DFT results

GGA-PBEsol predicts that Cs2CaThSe4 (P2/m) has a low-frequency dielectric constant of 12.

GGA-PBEsol predicts that ZrBi2BaO6 (R-3) has a low-frequency dielectric constant of 48.

PBEsol+D3(BJ) gives CaKCsH4 (I4mm) a low-frequency dielectric constant of 12.

r²SCAN predicts that TiBaF6 (Fm-3m) has a low-frequency dielectric constant of 6.

r²SCAN predicts that AgSrSCl (P4/nmm) (+1.2% strain applied along the [001] axis) has a low-frequency dielectric constant of 33.

GGA-PBEsol predicts that BaSrPtO3 (C2/m) (remark: doubtful) has a low-frequency dielectric constant of 16.

r²SCAN gives PdKCsCl4 (Pmmm) a low-frequency dielectric constant of 5.

AM05 predicts that SrMgO2 (P4/nmm) (on the lattice of BaMgO2) has a low-frequency dielectric constant of 75.

When unstrained BeO (P63mc) is measured, the static permittivity is 6.7 (at 1 GHz). DFT-LDA predicts that beta-BeO (+1.5% strain applied along the [100] axis) has a low-frequency dielectric constant of 7.

GGA-PBEsol predicts that ordered Sr0.5Ca0.5O (P-4m2) has a low-frequency dielectric constant of 7.

GGA-PBEsol gives MgAg2SiSe4 (I-42m) (remark: doubtful) a low-frequency dielectric constant of 10.

GGA-PBEsol gives TlLiRb2Cl6 (Fm-3m) a low-frequency dielectric constant of 17.

r²SCAN gives CuPS3 (P42/mnm) a low-frequency dielectric constant of 8.

GGA-PBEsol predicts that Cd2YAsO6 (R3) has a low-frequency dielectric constant of 21.

GGA-PBEsol predicts that NbCsBr6 (R-3m) (with the lattice vectors of CsNbCl6) (remark: doubtful) has a low-frequency dielectric constant of 17.

GGA-PBEsol gives Ge3Se4O2 (P1) ((010) biaxial strain, ε = +1.2%) a low-frequency dielectric constant of 14.

r²SCAN predicts that Hf2ZrS6 (Cm) has a low-frequency dielectric constant of 32.

r²SCAN gives Zn2HgBeS4 (R3m) (-1.5% strain applied along the [1-100] axis) a low-frequency dielectric constant of 11.

GGA-PBEsol gives IrAuS2 (R-3m) a low-frequency dielectric constant of 13.

r²SCAN predicts that PbN3Cl (P21/m) has a low-frequency dielectric constant of 42.

GGA-PBEsol gives ScCu2GaO4 (P-3m1) a low-frequency dielectric constant of 12.

GGA-PBEsol gives PdHfGe (F-43m) a low-frequency dielectric constant of 22.

r²SCAN gives Si4SeS5O2 (P1) a low-frequency dielectric constant of 6.

r²SCAN+D3(BJ) predicts that Na2SiSeO6 (R3) has a low-frequency dielectric constant of 7.

GGA-PBEsol gives Ta2Ag4AsPO12 (P1) a low-frequency dielectric constant of 14.

When BN (hexagonal, P63/mmc) is measured, the static permittivity is 4.15 (ceramic, 298 K, hot-pressed, 100 Hz to 100 MHz). DFT-LDA gives w-BN (P63mc) a low-frequency dielectric constant of 7.

r²SCAN predicts that ordered Mg0.5Cd0.25Zn0.25Se (R3m) has a low-frequency dielectric constant of 8.

GGA-PBEsol gives GaInCaTe2S2 (P1) a low-frequency dielectric constant of 13.

In the lab, unstrained Al2O3 (R-3c) shows a static permittivity of 9 (ceramic, 95% density). r²SCAN predicts that theta-Al2O3 (C2/m) ((001) biaxial strain, ε = -2%) has a low-frequency dielectric constant of 8.

In experiments on CuAlO2 (R-3m), the static permittivity is 5.5 (single crystal, along c, polarized infrared reflectance). GGA-PBEsol predicts that 2H-CuAlO2 (P63/mmc) has a low-frequency dielectric constant of 10.

r²SCAN predicts that Mo2AlTlO8 (P-3m1) has a low-frequency dielectric constant of 9.

r²SCAN+D3(BJ)-ATM predicts that In2Ti2O7 (C2/m) has a low-frequency dielectric constant of 13.